Simulation summary

Q: What does DFT-PBEsol give for VMoN (P3m1) (in the unit cell of TiVN)?
A: The calculated energy band gap is 0.0 eV.

Task: estimate the PET-OMat-S (machine-learned potential) result for RhAuSe$_{2}$ (R$\bar{3}$m).
Answer: polycrystalline shear modulus in the Voigt-Reuss-Hill approximation 15.99 GPa, polycrystalline Young's modulus (Hill) 45.00 GPa, second-order elastic constant C$_{11}$ 97.56 GPa, second-order elastic constant C$_{12}$ 49.20 GPa, second-order elastic constant C$_{13}$ 69.56 GPa and second-order elastic constant C$_{33}$ 227.1 GPa

Q: What does DFT-r2SCAN give for SnSr$_{2}$ (Fm$\bar{3}$m) (at 2 GPa)?
A: The average volume per atom is 40 A^3/atom.
Experiment gives SnSr2 (Pnma) at ambient pressure a volume of 37.94 Å³/atom (diffraction).

Task: estimate the PET-OMat-S (machine-learned potential) result for InN (P-6m2) (remark: without LO-TO splitting).
Answer: highest optical phonon frequency at Γ 279 1/cm
As measured, InN (F-43m) has a highest zone-centre phonon of 457 cm⁻¹ (film, Raman scattering).

Task: estimate the DFT-HSE06 result for NiMn$_{2}$CoFe$_{2}$ (P4mm) (remark: doubtful: it relaxed to a cell whose proportions differ from the given one's by over 8%).
Answer: average volume per atom 13 A^3/atom

Task: estimate the HSE12s result for Rb2AuI (P4/mmm) (on the lattice of Rb2AuBr).
Answer: calculated energy band gap 1.6 eV

Q: What does DFT-HSE06 give for AlNi$_{3}$Ti$_{2}$ (P4/mmm)?
A: The bulk modulus B$_{0}$ is 168 GPa.

Task: estimate the DFT-HSE06 result for Sc6AlN7 (Immm) (+0.8% biaxial strain in the (001) plane).
Answer: average volume per atom 11 A^3/atom

Task: estimate the evGW0@r2SCAN result for chalcopyrite silver selenogallate (ε_[110] = +0.8%, uniaxial).
Answer: calculated energy band gap 1.4 eV
Experimentally, unstrained AgGaSe2 (I-42d) has a band gap of 1.83 eV (direct).

Task: estimate the DFT-HSE06 result for ZrGeO$_{4}$ (zirconium orthogermanate) (Cmmm) ((010) biaxial strain, ε$_{∥}$ = +1.6%, ε$_{⊥}$ = 0).
Answer: calculated energy band gap 2.9 eV

Task: estimate the Stillinger-Weber (force field) result for Cd$_{5}$S$_{4}$Se (I$\bar{4}$).
Answer: polycrystalline shear modulus in the Voigt-Reuss-Hill approximation 39.27 GPa, polycrystalline Young's modulus (Hill) 96.57 GPa, second-order elastic constant C$_{11}$ 107.5 GPa, second-order elastic constant C$_{12}$ 33.47 GPa, second-order elastic constant C$_{13}$ 37.50 GPa and second-order elastic constant C$_{33}$ 103.5 GPa

Task: estimate the DFT-HSE06 result for Mg2Mn2S3Se (R3m) (remark: not the ground state).
Answer: calculated energy band gap 2.2 eV

Q: What does HSEsol give for Cu$_{2}$Hf (P6/mmm) (under biaxial strain of +0.75% in the (0001) plane)?
A: The lowest zone-center optical phonon frequency (negative if imaginary) is 114.9 1/cm.

Q: What does DFT-PBEsol give for CuNa$_{2}$TlO$_{2}$ (I4mm)?
A: The lowest zone-center optical phonon frequency (negative if imaginary) is 25.50 1/cm.

Q: What does DFT-HSE06 give for HgSnCs$_{2}$Br$_{6}$ (R$\bar{3}$) ((0001) biaxial strain, ε$_{∥}$ = +3.6%, ε$_{⊥}$ = 0)?
A: The average nearest-neighbor distance ⟨d$_{NN}$⟩ is 3.125 Å, the minimum first-shell coordination distance d$_{min}$ of Cs is 4.031 Å and the longest Cs–neighbour distance in the first coordination sphere is 4.378 Å.

Q: What does MACE-MPA-0 (machine-learned potential) give for As$_{2}$O$_{2}$Se (I4/mmm)?
A: The second-order elastic constant C$_{11}$ is 148.5 GPa, the second-order elastic constant C$_{12}$ is 127.0 GPa, the second-order elastic constant C$_{13}$ is 39.93 GPa, the second-order elastic constant C$_{33}$ is 116.4 GPa and the second-order elastic constant C$_{44}$ is -2.51 GPa.

Task: estimate the SCAN result for half-Heusler RhHfAs.
Answer: average volume per atom 18 A^3/atom

Q: What does DFT-r2SCAN give for HfZn$_{2}$O$_{4}$ (Imma)?
A: The average volume per atom is 12 A^3/atom.

Q: What does DFT-HSE06 give for ZnTeO$_{4}$ (P2/c) (under biaxial strain of +2.4% in the (010) plane)?
A: The average volume per atom is 12 A^3/atom.

Q: What does GFN1-xTB (tight binding) give for AuPd$_{7}$ (Fm$\bar{3}$m) (remark: without LO-TO splitting)?
A: The highest optical phonon frequency at Γ is 190 1/cm.

Q: What does DFT-PBEsol give for TiNi2 (Cmcm)?
A: The bulk modulus B$_{0}$ is 193 GPa.

Q: What does DFT-r2SCAN give for Ta2NbAu (P4/mmm)?
A: The D(E) averaged from about 0.2 eV below to about 0.2 eV above E$_{F}$ is 0.841 states/eV per atom and the mean Fermi speed is 3.970 10⁵ m/s.

Q: What does r2SCAN+D3(BJ) give for MgBaO$_{2}$ (P3$_{1}$21) (remark: without LO-TO splitting)?
A: The highest optical phonon frequency at Γ is 647 1/cm.

Q: What does DFT-HSE06 give for scheelite scandium orthovanadate (under biaxial strain of -1.5% in the (001) plane)?
A: The calculated energy band gap is 4.2 eV.
In the lab, unstrained ScVO4 (I41/amd) shows an optical gap of 3.49 eV (77 K, lowest band of the luminescence excitation spectrum).